With HISS, we obtain for a (010)-oriented surface of Au6Ag2Ge [Cmmm] (21.1 Å thin film) a calculated energy band gap of 0.0 eV.
With HSE06 hybrid DFT, we obtain for a (100)-oriented surface of ordered Hf0.5Zr0.5N [Pmmn] (14.1 Å thin film) a calculated energy band gap of 0.0 eV.
With LDA (VWN), we obtain for ZnPbSe2 [P4/mmm] a calculated energy band gap of 0.0 eV.
Calculations on CaThI6 [C2/m] with HSE06+D3(BJ) yield a calculated energy band gap of 3.5 eV.
Calculations on Ni7Ge2Si [I4/mmm] with r2SCAN+rVV10 yield a calculated energy band gap of 0.0 eV.
Calculations on Ta2NbAl2 [P4/mbm] with TM yield a calculated energy band gap of 0.0 eV.
Calculations on a (110)-oriented film of Cs2NaScH6 (approximately 9 Å thick, with F on the outermost H sites) with DFT (PBEsol) yield a calculated energy band gap of 2.7 eV.
With r2SCAN meta-GGA, we obtain for the (100) surface of Ti2Bi [I4/mmm] (4.1 Å film) a calculated energy band gap of 0.0 eV.
Calculations on LuSeO3Cl [Pnma] with DFT (PBEsol) yield a calculated energy band gap of 4.3 eV.
Calculations on V4Mo3 [R-3m] with r2SCAN meta-GGA yield a calculated energy band gap of 0.0 eV.
Calculations on a (100)-oriented surface of SrHN [Cmcm] (12.9 Å thin film) with HSE06 hybrid DFT yield a calculated energy band gap of 1.7 eV.
Calculations on HfNi2Te3 [C2/m] with HSE12 yield a calculated energy band gap of 0.0 eV.
With HSE06 hybrid DFT, we obtain for Ni6Zn8Ga [R-3] a calculated energy band gap of 0.0 eV.
With HSEsol, we obtain for Sn2Se3 [R-3c] a calculated energy band gap of 0.0 eV.
Calculations on the (10-10) surface of Na3Bi [P-3c1] (13.5 Å film) with HSE12s+SOC yield a calculated energy band gap of 0.0 eV. When Na3Bi (6-layer polytype, P63/mmc) is measured, the band gap is 0.07 eV (film, 4 layers, 4.5 K, scanning tunnelling spectroscopy).
Calculations on Ti4AlSiN2 [P-6m2] with OFR2 yield a calculated energy band gap of 0.0 eV.
Calculations on the (100) surface of Ba2PbF6 [Immm] (4.3 Å film) with r2SCAN meta-GGA yield a calculated energy band gap of 5.7 eV.
With r2SCAN meta-GGA, we obtain for the (100) surface of Cs2PbCl2Br2 [I4/mmm] (11.2 Å film) a calculated energy band gap of 3.5 eV.
Calculations on BaCuCrS3 [P21/m] with PBE0 yield a calculated energy band gap of 2.0 eV.
Calculations on LuTlPo2 [R-3m] with HSE06 hybrid DFT yield a calculated energy band gap of 0.9 eV.
Calculations on Zr3GaC [Cmcm] with HSE06 hybrid DFT yield a calculated energy band gap of 0.0 eV.
With HSE03, we obtain for the (001) surface of FrCdI3 [C2/m] (18.2 Å film) a calculated energy band gap of 3.8 eV.
With r2SCAN meta-GGA, we obtain for a (101)-oriented surface of AuAgIn4 [P4/mmm] (15.1 Å thin film) a calculated energy band gap of 0.0 eV.
With HSE06 hybrid DFT, we obtain for a (100)-oriented surface of CsO2Cl [Cmcm] (9.7 Å thin film) a calculated energy band gap of 4.2 eV.
Calculations on a (010)-oriented surface of CdZn4Se2Te3 [Cm] (8.5 Å thin film) with HISS yield a calculated energy band gap of 2.9 eV.
With DFT (PBEsol), we obtain for a (100)-oriented surface of MgSc2Pt2 [P4/mbm] (11.2 Å thin film) a calculated energy band gap of 0.0 eV.
Calculations on the (101) surface of RaFAt [P4/nmm] (8.3 Å film) with DFT (PBEsol) yield a calculated energy band gap of 2.5 eV.
With HSE06 hybrid DFT, we obtain for Ba2Sr4MgIn [P4mm] a calculated energy band gap of 0.0 eV.
With r2SCAN meta-GGA, we obtain for a (110)-oriented surface of Ta2VFe [Fm-3m] (8.7 Å thin film) a calculated energy band gap of 0.0 eV.
With r2SCAN meta-GGA, we obtain for a (100)-oriented surface of Rb2CdCl2Br2 [I4/mmm] (10.4 Å thin film) a calculated energy band gap of 3.4 eV.
With rVV10, we obtain for a sheet of Sn2HfF8 [C2/m] (1 layer) a calculated energy band gap of 4.7 eV.
Calculations on ZrRuRhGa [F-43m] with rVV10 yield a calculated energy band gap of 0.0 eV.